First-principles data

monoclinic Pt₃Ni₅Ge₃Si₅ (space group Pm); DFT (PBEsol); mean atomic volume: 13.5 Å^3/atom
orthorhombic GeSi₂ (space group Imma), at 3 GPa; Tersoff (force field); mean atomic volume: 20.2 Å^3/atom
SrAl2ZrO6 (space group I-42m), at 2.5 GPa; DFT (PBEsol); mean atomic volume: 10.0 Å^3/atom
cubic TaAu₇ (space group Im3̄m); DFT (PBE); mean atomic volume: 17.9 Å^3/atom
monoclinic La₂TaNbO₈ (space group P2), uniaxial strain ε = -0.5% along [001]; MACE-MPA-0+D3(BJ) (machine-learned potential); mean atomic volume: 13.8 Å^3/atom
orthorhombic WMo (space group Cmmm), uniaxial strain ε = +0.5% along [001]; EAM (force field); mean atomic volume: 15.9 Å^3/atom
rhombohedral Hf₂Zr₃CN₄ (space group R3̄m); DFT (r2SCAN); mean atomic volume: 12.0 Å^3/atom
forsterite (magnesium orthosilicate), uniaxial strain ε = -0.75% along [100]; DFT (PBE); mean atomic volume: 10.6 Å^3/atom [experimental value: unstrained Mg2SiO4 (Pnma): volume = 10.34 Å³/atom (diffraction)]
Si (space group C2/m); DFT (LDA); mean atomic volume: 20.3 Å^3/atom [experimental value: Si (Fd-3m): volume = 20.02 Å³/atom (diffraction)]
Cr2NbMoN4 (space group P3m1), +1.5% biaxial strain in the (0001) plane; PET-OMat-S (machine-learned potential); mean atomic volume: 9.7 Å^3/atom
In2SeS (space group Pmn21); DFT (PBEsol); mean atomic volume: 24.4 Å^3/atom
trigonal In₃GaN₄ (space group P3m1), (0001) biaxial strain, ε = -0.5%; PET-OMat-S (machine-learned potential); mean atomic volume: 14.9 Å^3/atom
Mg2Cd4ZnS7 (space group R-3m); DFT (r2SCAN); mean atomic volume: 18.9 Å^3/atom
rhombohedral Mg₃ZnO₄ (space group R3̄m), uniaxial strain ε = +0.5% along [112̄0]; PBE+D3(BJ); mean atomic volume: 9.5 Å^3/atom
monoclinic PbCd₃Se₂Te₂ (space group Cm); MACE-MPA-0 (machine-learned potential); mean atomic volume: 35.0 Å^3/atom
orthorhombic InGaSTe (space group Pmn2₁), uniaxial strain ε = -3% along [100]; DFT (PBEsol); mean atomic volume: 24.9 Å^3/atom
orthorhombic Rb₅FeO₄ (space group Pmn2₁); PBE+U; mean atomic volume: 23.4 Å^3/atom
Ti2Hf3Nb2C7 (space group Imm2); rSCAN; mean atomic volume: 11.4 Å^3/atom
tetragonal neodymium cuprate (space group I4/mmm); DFT (PBEsol); mean atomic volume: 12.7 Å^3/atom [experimental value: volume = 13.57 Å³/atom (293 K, diffraction)]
trigonal HgZn₅STe₅ (space group P3m1); DFT (r2SCAN); mean atomic volume: 28.1 Å^3/atom
AgPtCu (space group P3m1); DFT (PBE); mean atomic volume: 15.1 Å^3/atom
trigonal YbReMnSb₂ (space group P3m1), at 2 GPa; CHGNet 0.3.0 (machine-learned potential) (remark: doubtful: it relaxed to a cell whose proportions differ from the given one's by over 8%); mean atomic volume: 22.2 Å^3/atom
tetragonal CaSnZnO₃ (space group P4mm); DFT (LDA); mean atomic volume: 14.4 Å^3/atom
dhcp aluminum; EAM (force field); mean atomic volume: 16.6 Å^3/atom [experimental value: Al (Fm-3m): volume = 16.41 Å³/atom (diffraction)]
trigonal ZrCr₂MoN₄ (space group P3̄m1), P3m1 ordered phase, 25% dissimilar pairs; MACE-MPA-0 (machine-learned potential); mean atomic volume: 9.8 Å^3/atom
orthorhombic NbRuCo₂ (space group Pmm2), uniaxial strain ε = -0.5% along [100]; DFT (PBE); mean atomic volume: 13.0 Å^3/atom
TiNiAl (space group Amm2); MEAM (force field); mean atomic volume: 14.1 Å^3/atom
AlB2-type HfB2 (space group P6/mmm); DFT (PBEsol); mean atomic volume: 9.7 Å^3/atom [experimental value: volume = 9.90 Å³/atom (diffraction)]
PbGeC2 (space group P-4m2), -2% uniaxial strain along [110]; PBE+D3; mean atomic volume: 14.9 Å^3/atom
monoclinic Ni₃GeSi₂ (space group P2₁/m); PET-OMat-S (machine-learned potential); mean atomic volume: 12.1 Å^3/atom
rock-salt ZrN (space group Fm-3m), -1.6% uniaxial strain along [001]; rSCAN; mean atomic volume: 11.8 Å^3/atom [experimental value: unstrained ZrN (Fm-3m): volume = 11.99 Å³/atom (diffraction)]
rhombohedral AgBiSeTe (space group R3m); PBE+D3(BJ); mean atomic volume: 32.7 Å^3/atom